Calculated properties

lithium nickel nitride LiNi₂N (P4/mbm)
functional: r²SCAN
E_form: -0.17 eV per atom

Cr2BeB6 (P6/mmm), no spin
functional: r²SCAN
E_form: -0.12 eV per atom

Na5Cr3F14 (P21/c)
functional: r²SCAN+U
E_form: -3.07 eV per atom

CaMg3Se4 (P3m1)
functional: r²SCAN
E_form: -1.61 eV per atom

KC₄N₃ (potassium tricyanomethide) (P6̄m2)
functional: r²SCAN
E_form: 0.03 eV per atom

silver platinum bromide Ag₂PtBr₄ (Cmce)
functional: r²SCAN+rVV10
E_form: -0.35 eV per atom

Rb2Mg2O3 (I213)
functional: HSE
E_form: -1.77 eV per atom

CuAu-ordered copper indium disulfide
functional: GGA-PBE
E_form: -0.49 eV per atom
measured: CuInS2 (I-42d): formation enthalpy = -221.7 kJ/mol

Cs₂AgAs₂O₇ (Imm2)
functional: r²SCAN
E_form: -1.41 eV per atom

GdCl₃ (gadolinium trichloride) (P6₃/mmc)
functional: r²SCAN
E_form: -2.37 eV per atom
measured: GdCl3 (P63/m): formation enthalpy = -240.09 kcal/mol, or -2.6028 eV/atom (298 K, solution calorimetry)

ZrPtGa intermetallic (P6̄2c)
functional: r²SCAN
E_form: -1.08 eV per atom

lithium lutetium copper telluride LiLu₂CuTe₄ (P3m1)
functional: r²SCAN
E_form: -1.20 eV per atom

BiMn₄O₃(SeO₃)₃ (P1)
functional: r²SCAN
E_form: -1.35 eV per atom

Bi₂O₃ (bismuth sesquioxide) (P3̄m1)
functional: GGA-PBEsol
E_form: -1.19 eV per atom
measured: Bi2O3 (P21/c): formation enthalpy = -1.196 eV/atom (298 K)

NiMnF6 (Pn-3)
functional: r²SCAN+U
E_form: -2.45 eV per atom

Mn₃Fe₂O₂F₈ (P4₂/mnm)
functional: r²SCAN+U
E_form: -2.59 eV per atom